Calculated properties

| formula | space group | system | experiment | method | result |
|---|---|---|---|---|---|
| CsSn2I5 | C2/m | - | - | r2SCAN+rVV10 | static ε<sub>r</sub> 36 |
| baddeleyite-type TaON | - | - | band gap = 2.25 eV (powder, optical) | HSE06 hybrid DFT | computed VBM–CBM gap 3.1 eV |
| Sc7As4Te3 | R-3m | - | - | GGA-PBEsol | ρ 5.45 g/cc; E<sub>compound</sub> − E<sub>competing</sub> phases 11 meV atom⁻¹; DOS(E<sub>F</sub>) 0.40 per eV per atom |
| Li<sub>2</sub>Au<sub>2</sub>SnSb | P-4m2 | - | - | GGA-PBEsol | bulk modulus B<sub>0</sub> 67 GPa |
| La<sub>7</sub>Te<sub>8</sub> | Fm-3m | wavelength: 633, thickness: 10 | - | r2SCAN+rVV10, from the optical spectrum | plasma frequency ω<sub>p</sub> of the free electrons 3.25 eV |
| GaHf<sub>3</sub>Zr<sub>3</sub>TaO<sub>16</sub> | P1 | - | - | r2SCAN meta-GGA | formation enthalpy -3.5 eV per atom |
| BeZn<sub>2</sub>SiAsPSe<sub>2</sub> | Pmm2 | - | - | r2SCAN meta-GGA | magnetic moment 0.0 μ_B/atom |
| perovskite LuGaO<sub>3</sub> | - | - | - | r2SCAN meta-GGA | BTE-calculated LTC along the a axis at 300 K using r2SCAN 6.05 W/(m K); κ<sub>L</sub> along b at 300 K (r2SCAN, phonon BTE) 5.76 W/(m K); lattice thermal conductivity along the c axis at 300 K (BTE, r2SCAN) 6.46 W/(m K); Λ at κ<sub>cum</sub>/κ<sub>L</sub> = 0.5 (r2SCAN phonon BTE, 300 K) 44.8 nm; κ<sub>L</sub> (avg., isotopically pure, 300 K, r2SCAN-BTE) 6.11 W/(m K); four-phonon contribution to the total scattering rate of heat-carrying phonons at 300 K (BTE, r2SCAN) 10.5 % |
| KTlIn2Se4 | I422 | temperature: 300 | - | r2SCAN+rVV10 | lattice contribution to the thermal conductivity at 300 K, maximized over direction (Boltzmann equation, r2SCAN functional) 1.91 W/(m K); κ<sub>L</sub> (avg., isotopically pure, 300 K, r2SCAN-BTE) 1.01 W/(m K); four-phonon contribution to the total scattering rate of heat-carrying phonons at 300 K (BTE, r2SCAN) 17.0 %; Λ at κ<sub>cum</sub>/κ<sub>L</sub> = 0.5 (r2SCAN phonon BTE, 300 K) 9.3 nm; BTE-calculated LTC along the a axis at 300 K using r2SCAN 0.54 W/(m K); κ<sub>L</sub> along b at 300 K (r2SCAN, phonon BTE) 0.54 W/(m K) |
| MgAl<sub>2</sub>SiAs<sub>4</sub> | I-42m | - | - | r2SCAN meta-GGA | ρ 3.64 g/cc; E<sub>compound</sub> − E<sub>competing</sub> phases 8 meV atom⁻¹; cohesive energy E<sub>c</sub> 3.65 eV per atom |
| WRh2 | P21/m | - | - | r2SCAN meta-GGA | bulk modulus B<sub>0</sub> 313 GPa |
| Mg<sub>2</sub>Si<sub>5</sub>O<sub>12</sub> | C222 | - | - | r2SCAN meta-GGA | computed VBM–CBM gap 5.4 eV |